Band gap: calculated and measured

Cs3Bi2I6Br3 (P-3m1)
- calculated, hybrid DFT (HSE06): 2.52 eV
- calculated, r²SCAN+rVV10: 2.17 eV
- experiment: 2.04 eV (P-3m)
- experiment: 2.05 eV (optical gap, powder, diffuse reflectance)

CeNi2 (Fd-3m)
- calculated, DFT-PBE: 0.00 eV
- calculated, DFT (r2SCAN): 0.00 eV
- experiment: 0 eV (Laves, a metal, no gap)

Zr3Al3C5 (P63/mmc)
- calculated, DFT (r2SCAN): 0.00 eV
- calculated, DFT-PBEsol: 0.00 eV
- calculated, DFT (LDA): 0.00 eV
- calculated, revPBE: 0.00 eV
- calculated, revTPSS: 0.00 eV
- experiment: 0 eV (metallic, no gap)

wittichenite (BiCu3S3)
- calculated, DFT (r2SCAN): 0.88 eV
- calculated, DFT-PBE: 0.63 eV
- calculated, hybrid DFT (HSE06): 1.71 eV
- calculated, optB86b-vdW: 0.62 eV
- calculated, PBE0: 2.45 eV
- experiment: 1.45 eV (optical gap, approximate value)
- experiment: 1.2 eV (optical gap, direct forbidden Tauc fit, optical absorption)
- experiment: 1.4 eV (optical gap, direct forbidden Tauc fit, optical absorption)

C15 CeMg2
- calculated, DFT-PBE: 0.00 eV
- calculated, DFT-PBEsol: 0.00 eV
- calculated, r²SCAN+rVV10: 0.00 eV
- experiment: 0 eV (MgCu2 type, a metal, no gap)

HgSO4 (Pmn21)
- calculated, DFT (LDA): 1.47 eV
- calculated, DFT (r2SCAN): 1.99 eV
- calculated, PBE0: 3.97 eV
- calculated, DFT-PBE: 1.44 eV
- calculated, hybrid DFT (HSE06): 3.22 eV
- experiment: 4.13 eV (298 K, UV-Vis-NIR transmittance)

proustite (Ag3AsS3)
- calculated, DFT (LDA): 0.96 eV
- calculated, SCAN: 1.10 eV
- calculated, hybrid DFT (HSE06): 1.90 eV
- calculated, DFT-PBEsol: 0.82 eV
- calculated, DFT-PBE: 1.16 eV
- experiment: 2.01 eV (optical gap, with the transitions taken as indirect, at an unstated temperature, from a Tauc plot)
- experiment: 2.0 eV (approximate)

sulvanite Cu3VS4
- calculated, DFT (r2SCAN): 1.19 eV
- calculated, DFT (LDA): 1.01 eV
- calculated, PBE0: 2.78 eV
- calculated, DFT-PBE: 1.02 eV
- calculated, hybrid DFT (HSE06): 2.04 eV
- experiment: 1.3 eV (infrared absorption edge)

K4Hf3Se14 (C2/c)
- calculated, hybrid DFT (HSE06): 2.30 eV
- calculated, r²SCAN+rVV10: 1.75 eV
- experiment: 2.02 eV (optical)

URu2Al10 (Cmcm)
- calculated, DFT (r2SCAN): 0.00 eV
- experiment: 0 eV (YbFe2Al10 type, a metal, no gap)

MnCuSb (F-43m)
- calculated, DFT (r2SCAN): 0.00 eV
- calculated, DFT-PBE: 0.00 eV
- calculated, r²SCAN+rVV10: 0.00 eV
- experiment: 0 eV (a metal, no gap)

Pb5S2I6 (C2/m)
- calculated, DFT (r2SCAN): 2.16 eV
- calculated, r²SCAN+D3: 2.13 eV
- calculated, hybrid DFT (HSE06): 2.45 eV
- calculated, PBE0: 3.21 eV
- calculated, DFT (LDA): 1.61 eV
- experiment: 1.73 eV (diffuse reflectance)
- experiment: 2.0 eV (optical gap, single crystal, 298 K, approximate value, reflectance)

δ-TaN (Fm-3m)
- calculated, DFT-PBEsol: 0.00 eV
- calculated, MS2: 0.00 eV
- calculated, DFT (LDA): 0.00 eV
- calculated, hybrid DFT (HSE06): 0.00 eV
- calculated, vdW-DF: 0.00 eV
- experiment: 0 eV (NaCl type, a metal, no gap)

Fe2TiO5 (Cmcm)
- calculated, GW (G₀W₀@r²SCAN): 2.85 eV
- calculated, hybrid DFT (HSE06): 3.54 eV
- calculated, r²SCAN+U: 2.59 eV
- calculated, DFT (r2SCAN): 1.67 eV
- calculated, DFT-PBE: 0.70 eV
- experiment: 2.18 eV
- experiment: 2.2 eV (n-type)
- experiment: 2.3 eV (pseudobrookite)

Mn2P (P-62m)
- calculated, DFT-PBEsol: 0.00 eV
- calculated, optB86b-vdW: 0.00 eV
- calculated, DFT-PBE: 0.00 eV
- calculated, RPBE: 0.00 eV
- calculated, WC: 0.00 eV
- experiment: 0 eV (a metal, no gap)

clinopyroxene-type LiVO3
- calculated, DFT-PBE: 3.06 eV
- calculated, GW (G₀W₀@r²SCAN): 5.46 eV
- calculated, hybrid DFT (HSE06): 4.65 eV
- calculated, DFT-PBEsol: 3.04 eV
- calculated, DD-r²SCANH: 5.90 eV
- experiment: 3.1 eV (powder, 295 K, diffuse reflectance)